Crystal; Symmetry; Case; Functional; Remark; Result; experiment
Heusler Pd₂HfAl; No. 225; (110) facet; RPBE; -; "hydrogen adsorption energy calculated with the RPBE functional -0.29 eV; DFT-RPBE CO adsorption energy -1.63 eV; ΔE(*H) − ΔE(*CO) (GGA-RPBE) 1.34 eV"; -
Pt/Rh/Ru(0001) (ε = −1.2%); -; -; VASP (RPBE); -; "d-band centre position Ed -2.32 eV; minimum exchange energy with the second layer 0.40 eV; height of OH above the scaling line 0.27 eV; ORR overpotential 0.452 V; hydrogen overvoltage 0.08 V"; -
lithium barium copper germanide LiBaCuGe; No. 11; -; DFT-PBE; -; formation energy per atom -0.34 eV atom⁻¹; -
diamond C(111) surface with 2/3 ML H and 1/3 ML OH; -; -; our DFT code (r2SCAN); -; "ionization energy 3.95 eV; Eea -0.428 eV"; -
ZrTiCo₂ intermetallic; No. 225; -; DFT-r2SCAN; -; total magnetic moment per atom 0.46 μB/atom; -
V₆O₂N; No. 162; (21-31) facet; DFT-r2SCAN; -; surface energy σ 2.13 J/m2; -
PrOS; No. 64; -; DFT-HSE06; -; formation energy per atom -2.66 eV atom⁻¹; -
high-k/metal gate stack of HfN, 1.8 nm HfO₂ and 0.7 nm interfacial SiO₂ with 2 Zr at the cap plane, 3 atom(s) missing from the O plane and 4 missing from the contact plane; -; -; VASP (PBE); -; "gate-source threshold voltage 0.179 V; decimal logarithm of the gate-oxide leakage current density -3.35 A/cm²; channel charge density 8.04 10¹²/cm²; effective work function 4.38 eV"; -
YNi2; Fd-3m; -; DFT-r2SCAN; -; formation energy per atom -0.37 eV atom⁻¹; -
lithium aluminum phosphide Li₃AlP₂; No. 64; -; DD-r2SCANH; -; computed band gap 2.62 eV; band gap = 2.75 eV (orthorhombic, approximate value)
chalcopyrite CuAlSe₂; No. 122; -; HSE06+D3; -; average volume per atom 21.0 A^3/atom; volume = 21.54 Å³/atom (diffraction)
Na₅(N₃)Cl₄; No. 12; -; DFT-r2SCAN; -; electronic dielectric permittivity εel (r2SCAN meta-GGA) 2.36; -
10^19.65 cm⁻³ Na-doped SnSe from growth at 700 °C and anion share 1; -; -; VASP (PBEsol with hybrid band edges); in holes, at the solubility limit; base-10 logarithm of the doping limit per cm³ 20.44; -
Ca₅Pt₂Bi intermetallic; No. 140; -; DFT-PBE; -; total magnetic moment per atom 0.00 μB/atom; -
titanium niobium carbide Ti₂NbC₃; No. 164; (10-12) facet; RPBE; -; "hydrogen adsorption energy calculated with the RPBE functional -0.23 eV; DFT-RPBE OH adsorption energy 0.09 eV; ΔE(*H) − ΔE(*OH) (GGA-RPBE) -0.32 eV"; -
SrGaAsO; P63mc; -; DFT-HSE06; -; computed band gap 2.16 eV; -